DFT results

Task: estimate the r²SCAN+rVV10 result for Pb3Se4 (space group C2).
Answer: magnetic moment per atom 0.00 μB/atom

Task: estimate the hybrid DFT (HSE06) result for orthorhombic CaMoO3.
Answer: V/N 11.8 A^3/atom
Measurements on it find a volume of 11.84 Å³/atom (diffraction).

Q: What does DFT (r2SCAN) give for ordered Ti2Co3RhIn1.5Ga0.5 (space group R-3m)?
A: The calculated energy gap is 0.00 eV.

Task: estimate the r²SCAN+U result for SrMnGeO5 (space group Pnnm).
Answer: ρ 4.61 g/cm3 and decomposition energy ΔE_d (compound minus competing phases) 111 meV per atom

Task: estimate the DFT (r2SCAN) result for Ba2HfOS3 (space group Immm).
Answer: magnetic moment per atom 0.00 μB/atom

Q: What does DFT (r2SCAN) give for TiFe4Si3 (space group P4/mmm)?
A: The enthalpy of formation is -0.41 eV per atom.

Q: What does DFT (r2SCAN) give for a (301)-oriented YOsAl surface (space group Imma)?
A: The specific surface energy is 1.56 J/m^2.

Q: What does r²SCAN+U give for Zn2FeScO5 (space group P3m1)?
A: The magnetic moment per atom is 0.00 μB/atom.